r2SCAN+D3(BJ) predicts that CdZn3Se4 (space group R3m) (-2.4% biaxial strain in the (11-20) plane) has a strain energy of 9.580 meV atom⁻¹ and an average of the two in-plane principal stresses (tension taken as positive) of -2.683 GPa.
PET-OMat-S (machine-learned potential) gives HfPt6Ga (space group P4/mmm) a volume of 15.9 Å^3/atom.
In experiments on C6H4ClNO2 (P1), the volume is 11.08 Å³/atom (90 K, diffraction). HSE06+D3(BJ) predicts that C6H4ClNO2 (space group P1) has a volume of 11.2 Å^3/atom.
LDA predicts that Hf2Mn3Ga (space group R-3m) (+1% biaxial strain in the (0001) plane, other dimensions held) has a density of states within about 0.2 eV of the Fermi energy of 1.044 states/eV per atom, a strain energy of 4.037 meV atom⁻¹ and an average of the two in-plane principal stresses (tension taken as positive) of 4.921 GPa.
r2SCAN gives BeHg$_3$Se$_2$Te$_2$ (space group Pmm2, no. 25) a lowest optical phonon frequency at Γ (imaginary shown as negative) of 14.06 cm^-1.
LDA predicts that Ag4SiGeSeS5 (space group Cm) (remark: doubtful: it includes the strain energy of another functional's geometry) has a formation enthalpy of -0.29 eV/atom.
r2SCAN gives InAl3N4 (space group Pm) an average of the 4 shortest interatomic distances from the In site of 2.112 Å.
r2SCAN gives InZr$_2$ (space group P6$_3$/mmc, no. 194) a lowest optical phonon frequency at Γ (imaginary shown as negative) of 68.32 cm^-1, a phonon resistivity ρ$_{ph}$ perpendicular to c at T = 300 K of 95.42 μΩ cm, a c-axis ρ$_e$-ph at 300 K of 33.59 μΩ cm, an electron-phonon coupling constant λ of 0.728 and a 300 K electron mean free path of 2.350 nm.
PBEsol gives VMo$_2$C$_2$ (space group R$\bar{3}$m, no. 166) a lowest optical phonon frequency at Γ (imaginary shown as negative) of 120.0 cm^-1, a phonon resistivity ρ$_{ph}$ perpendicular to c at T = 300 K of 20.94 μΩ cm, a c-axis ρ$_e$-ph at 300 K of 40.09 μΩ cm, an electron-phonon coupling constant λ of 0.597 and a 300 K electron mean free path of 3.979 nm.
r2SCAN gives AlGa$_3$N$_2$P$_2$ (space group Cmm2, no. 35) a crystal density of 4.428 g/cm³, an average nearest-neighbour interatomic distance of 2.072 Å, a lattice parameter a of 7.017 Å, a lattice parameter b of 7.056 Å, a c lattice constant of 4.940 Å and an average of the 4 shortest interatomic distances from the P site of 2.286 Å.
r2SCAN+SOC gives Ti6Ga2C (space group P-62m) a density of states within about 0.2 eV of the Fermi energy of 0.600 states/eV per atom.
PBEsol predicts that SnSrK$_2$Te$_4$ (space group I$\bar{4}$2m, no. 121) (remark: without LO-TO splitting) has an ω$_{max}$(Γ) of 175 cm^-1.
optB86b-vdW predicts that Ru$_3$ScC (space group Pm$\bar{3}$m, no. 221) has a density of states within about 0.2 eV of the Fermi energy of 0.719 states/eV per atom.
PBEsol+SOC gives InAgAu$_2$Co (space group P3m1, no. 156) a total magnetic moment per atom of 0.29 μ_B/atom.
PBEsol predicts that Al$_3$GaInP$_5$ (space group R3m, no. 160) (remark: doubtful) has a relative permittivity ε$_r$ (electronic contribution, averaged over directions) of 9.236, a directionally averaged lattice thermal conductivity κ$_L$ at 300 K of 29.50 W/m·K, a κ$_{ph}$(300 K) perpendicular to the c axis of 37.60 W/m·K, a c-axis lattice thermal conductivity at 300 K of 13.30 W/m·K, an isotopically pure lattice thermal conductivity κ$_{pure}$ at 300 K, averaged over x, y and z of 29.91 W/m·K and a directionally averaged long-wavelength refractive index of 3.039.
vdW-DF-cx predicts that Nb$_2$LuLaO$_8$ (space group Cm, no. 8) has a calculated E$_g$^dir of 3.083 eV.